Calculated properties

## MoWN2 in P-6m2, -1% biaxial strain in the (0001) plane
DFT-PBEsol results
strain normal to the (0001) plane: 0.686 %

## CsKAgLaCl6 in F-43m
r²SCAN+rVV10 results
mean electron effective mass: 0.61 m_e

## Sn4CGe3 in Amm2
DFT-PBE results
calculated band gap: 0.00 eV

## BaAg$_{2}$SnS$_{4}$ in I222, No. 23, -0.5% biaxial strain in the (001) plane
GLLB-SC results
calculated smallest direct gap: 1.988 eV

## WReS2Se2 in P3m1
rSCAN results
remark: doubtful: it includes the strain energy of another functional's geometry
formation energy: -0.47 eV/atom

## Ti2Ni in Fd-3m, +1.2% uniaxial strain along [001]
MEAM (force field) results
energy relative to the unstrained cell: 0.844 meV/atom
uniaxial stress, positive in tension: 1.469 GPa

## Mg$_{2}$SnGeO$_{6}$ in R3, No. 146, +2% uniaxial strain along [11-20], other dimensions held
r²SCAN+rVV10 results
calculated band gap: 3.40 eV

## 3C-silicon carbide in F$\bar{4}$3m, No. 216
EDIP (force field) results
bulk modulus: 226 GPa
experiment: bulk modulus 224 GPa (β (cubic))

## silver aluminum telluride in Pm, No. 6, +3% uniaxial strain along [100]
DFT-PBEsol results
volume: 27.1 Å³/atom
experiment: unstrained AgAlTe2 (I-42d): volume 29.31 Å³/atom (diffraction)

## InAlSb2 in P-4m2, +0.8% uniaxial strain along [001]
PET-MAD-S 1.6+D3(BJ) (machine-learned potential) results
volume: 31.7 Å³/atom

## RbGaF$_{4}$ in I$\bar{4}$m2, No. 119
PET-MAD-S 1.6 (machine-learned potential) results
elastic constant C44: 13.60 GPa
Poisson's ratio (Hill average): 0.292
longitudinal speed of sound in a polycrystal: 3.293 km/s
transverse speed of sound in a polycrystal: 1.785 km/s
elastic Debye temperature: 228.9 K

## theta-TaN in P-6m2
DFT-PBE results
volume: 10.9 Å³/atom
experiment: volume 10.78 Å³/atom (diffraction)

## V$_{4}$CP$_{2}$ in P$\bar{6}$2m, No. 189
DFT-PBE results
largest spin moment on one atom: 0.000 μB

## RuNbO$_{4}$ in Cmmm, No. 65, +1.6% biaxial strain in the (100) plane
DFT-PBE results
density of states within about 0.2 eV of the Fermi level: 0.645 states/eV per atom
spin polarisation near the Fermi level: -51.49 %
largest spin moment on one atom: 0.634 μB
energy relative to the unstrained cell: 8.441 meV/atom
mean in-plane stress, positive in tension: 6.746 GPa

## Cu$_{2}$PbGeSe$_{4}$ in I$\bar{4}$, No. 82, -3% biaxial strain in the (001) plane
DFT-PBE results
strain normal to the (001) plane: 4.015 %

## magnesium ferrite in Fd$\bar{3}$m, No. 227
DFT-PBEsol results
remark: not the ground state
net magnetic moment: 1.25 μB/atom
experiment: saturation moment per atom 0.157 μB (spinel, 0 K)

## BST50 in Fm$\bar{3}$m, No. 225, +0.5% biaxial strain in the (001) plane
GLLB-SC results
remark: doubtful
hole mass (harmonic mean over directions): 1.749 m_e

## niobium carbide in P6$_{3}$/mmc, No. 194
DFT-PBE results
remark: without LO-TO splitting
highest zone-center phonon frequency: 665 cm-1

## ordered Sn$_{0.25}$Ge$_{0.375}$Si$_{0.375}$ in Cm, No. 8, -2.4% uniaxial strain along [100]
GFN1-xTB (tight binding) results
volume: 24.8 Å³/atom

## CaZn$_{4}$Cu in Cmmm, No. 65, +1.5% biaxial strain in the (001) plane
DFT-PBEsol results
longest distance from Ca to its first shell of neighbours: 3.370 Å
strain normal to the (001) plane: -0.763 %

## 2H-silicon
GFN1-xTB (tight binding) results
bulk modulus: 83 GPa
experiment: Si (diamond, Fd-3m): bulk modulus 98 GPa

## α-quartz silica in P3$_{2}$21, No. 154, +2% uniaxial strain along [0001]
AM05 results
volume: 12.5 Å³/atom
experiment: unstrained SiO2 (P3121): volume 12.58 Å³/atom (diffraction)

## Mo$_{2}$Co in Fm$\bar{3}$m, No. 225
DFT-PBE results
remark: not the ground state
volume: 15.7 Å³/atom

## IrCo$_{2}$Ni in P3m1, No. 156
DFT (LDA) results
density of states within about 0.2 eV of the Fermi level: 1.381 states/eV per atom
mean Fermi velocity: 2.448 10⁵ m/s
spin polarisation near the Fermi level: -16.47 %
largest spin moment on one atom: 1.728 μB